Ga5As2Sb3 (R3m) by DFT-PBE => lattice constant a 4.274 Å, lattice constant c 52.22 Å, density 5.209 g/cm³, mean distance to the nearest neighbour 2.579 Å
K2NaCl3 (P-3m1) by HSE06@PBE => calculated smallest direct gap 6.444 eV
Fe3CoB4 (Pm), -2.4% uniaxial deformation along [010] by DFT-PBEsol => density of states within about 0.2 eV of the Fermi level 0.669 states/eV per atom, spin polarisation near the Fermi level -72.00 %, largest spin moment on one atom 1.235 μB, energy relative to the unstrained cell 3.845 meV/atom, uniaxial stress, positive in tension -7.029 GPa
LiF2H (R-3m), +2% biaxial strain in the (0001) plane, other dimensions held by SCAN => calculated band gap 8.93 eV
InGaAsSb (Pmm2) by DFT (LDA) (remark: doubtful: it includes the strain energy of another functional's geometry) => formation energy -0.12 eV/atom
HfGeSi2O8 (Imm2) by vdW-DF-cx => hole mass (harmonic mean over directions) 1.522 m_e
1T-molybdenum ditelluride by rev-vdW-DF2 => formation energy -0.08 eV/atom [experiment: MoTe2 (P21/m): formation enthalpy = -84 kJ/mol (powder, 298.15 K, quoted from O'Hare and Hope)]
Tl6VNbO8 (Amm2), (001)-plane biaxial strain: +0.8% by DFT-PBE => energy relative to the unstrained cell 0.184 meV/atom, mean in-plane stress, positive in tension 0.252 GPa